First-principles data

compound; space group; system; method; remark; result; observed
Ag6 Mo1; No. 225; in the MoHg6 lattice; GGA-PBEsol; -; electron spin polarization in an energy window around EF 1.85 %; -
Ga1 Mo4 Se8; No. 216; -; GGA-PBE; doubtful: the smearing may have much effect on the result; "electron spin polarization in an energy window around EF -29.75 %; largest local spin magnetic moment μ_spin 0.236 μ_B"; -
Mn1 Zn1; No. 221; -; GGA-PBE; "not the ground state; doubtful"; electron spin polarization in an energy window around EF -32.82 %; -
Li2FeO3; C2/m; -2% biaxial strain in the (001) plane; GGA-PBEsol; doubtful: the average over energy may be far from the value at the Fermi level itself, and can even change the other way; electron spin polarization in an energy window around EF -99.66 %; -
Cr2 N5 W3; No. 187; -; GGA-PBE; doubtful; "electron spin polarization in an energy window around EF 22.76 %; largest local spin magnetic moment μ_spin 0.687 μ_B"; -
Co1 Fe6 Ni5; No. 123; -; WC; -; "electron spin polarization in an energy window around EF -34.44 %; largest local spin magnetic moment μ_spin 2.568 μ_B"; -
post-perovskite calcium iridate; -; external pressure of 4 GPa; r²SCAN; -; electron spin polarization in an energy window around EF -75.38 %; -
Hf1 O8 Ti2 V1; No. 35; -; GGA-PBE; doubtful; electron spin polarization in an energy window around EF 93.33 %; -
Hf1 O6 Ru1 Sn2; No. 225; -; GGA-PBEsol; -; electron spin polarization in an energy window around EF -66.87 %; -
Al1 Se8 V4; No. 216; -; GGA-PBE; doubtful: the average over energy may be far from the value at the Fermi level itself, and can even change the other way; electron spin polarization in an energy window around EF -25.35 %; -
Fe3 Ge1 Na3 O8; No. 10; -; GGA-PBEsol; -; electron spin polarization in an energy window around EF 0.07 %; -
Co1 Sb3 Sc5; No. 193; -; GGA-PBE; -; electron spin polarization in an energy window around EF 4.13 %; -
PrNi2Sb2; I4/mmm; at 1.5 GPa; r²SCAN; not the ground state; "electron spin polarization in an energy window around EF 67.31 %; largest local spin magnetic moment μ_spin 2.367 μ_B"; -
NiO; -; sheet, -2% biaxial strain in its plane; GGA-PBE; -; "electron spin polarization in an energy window around EF -33.75 %; largest local spin magnetic moment μ_spin 0.741 μ_B; mean normal membrane stress (tension positive) -4.225 N/m"; -
Co1 Mo3; No. 223; in the Mo3Ir lattice; GGA-PBEsol; -; "electron spin polarization in an energy window around EF -23.53 %; largest local spin magnetic moment μ_spin 1.290 μ_B"; -
Se4 Sn1 V1; -; 2D slab, uniaxial strain εyy = +1%, y in-plane and ⊥ shortest lattice vector; GGA-PBE; doubtful; "electron spin polarization in an energy window around EF 49.22 %; largest local spin magnetic moment μ_spin 0.846 μ_B"; -
S1 Se1 V1; -; 2D slab; GGA-PBEsol; -; electron spin polarization in an energy window around EF 1.12 %; -
Co4 Fe1 Pt3; No. 139; +2% biaxial strain parallel to (001); GGA-PBEsol; doubtful; "electron spin polarization in an energy window around EF -69.22 %; total energy per atom referenced to zero strain 9.120 meV atom⁻¹"; -
Hf2VN3; I4/mmm; on the lattice of Hf2ZrN3; r²SCAN; -; "electron spin polarization in an energy window around EF 19.16 %; largest local spin magnetic moment μ_spin 2.178 μ_B"; -
Fe3C (iron carbide); No. 62; -; GGA-PBEsol; -; "electron spin polarization in an energy window around EF -8.81 %; largest local spin magnetic moment μ_spin 1.794 μ_B"; -
Ca1 O2 Ru1 Se1; No. 123; external pressure of 10 GPa; GGA-PBE; doubtful; "electron spin polarization in an energy window around EF 13.90 %; largest local spin magnetic moment μ_spin 0.302 μ_B"; -
ordered NiSe0.5Te0.5; No. 164; in the Cr2SeTe lattice; SCAN; -; "electron spin polarization in an energy window around EF -8.69 %; largest local spin magnetic moment μ_spin 1.320 μ_B"; -
PtNiCu2; Pmm2; -; GGA-PBE; doubtful; electron spin polarization in an energy window around EF -24.23 %; -
MnFeNiO4; Imma; -; GGA-PBEsol; doubtful: the average over energy may be far from the value at the Fermi level itself, and can even change the other way; electron spin polarization in an energy window around EF 69.84 %; -
CrMoS6; P4/mmm; at 4 GPa; DFT-LDA; -; "electron spin polarization in an energy window around EF 12.69 %; largest local spin magnetic moment μ_spin 0.380 μ_B"; -
Co1 Mn1 Ni6; No. 166; -; GGA-PBEsol; doubtful; electron spin polarization in an energy window around EF -39.48 %; -
Sr2NiWO6 (strontium nickel tungstate); No. 127; -; DFT-LDA; -; "electron spin polarization in an energy window around EF -30.56 %; largest local spin magnetic moment μ_spin 0.456 μ_B"; Sr2NiWO6 (tetragonal B-site ordered double perovskite, I4/m): ordered moment = 1.9 μB (for Ni, 1.5 K, neutron powder diffraction)
FeCo7; P4/mmm; -; GGA-PBEsol; -; "electron spin polarization in an energy window around EF -64.67 %; largest local spin magnetic moment μ_spin 2.535 μ_B"; -
Sr2ZrRuO6; P4/mmm; -; GGA-PBEsol; -; "electron spin polarization in an energy window around EF -27.56 %; largest local spin magnetic moment μ_spin 1.324 μ_B"; -
Al1 O2 Se2 V1; No. 187; external pressure of 6 GPa; PBE+D3(BJ); doubtful; electron spin polarization in an energy window around EF -27.45 %; -
bcc Fe; Im-3m; +4.5% biaxial strain in the (111) plane, other dimensions held; GGA-PBEsol; doubtful; "electron spin polarization in an energy window around EF 33.99 %; total energy per atom referenced to zero strain 58.26 meV atom⁻¹"; -
Cr1 Ge2 Te6 W1; -; 2D slab, in-plane strain: +4.8%, biaxial; GGA-PBEsol; -; "electron spin polarization in an energy window around EF 12.26 %; largest local spin magnetic moment μ_spin 2.958 μ_B; mean normal membrane stress (tension positive) 2.333 N/m"; -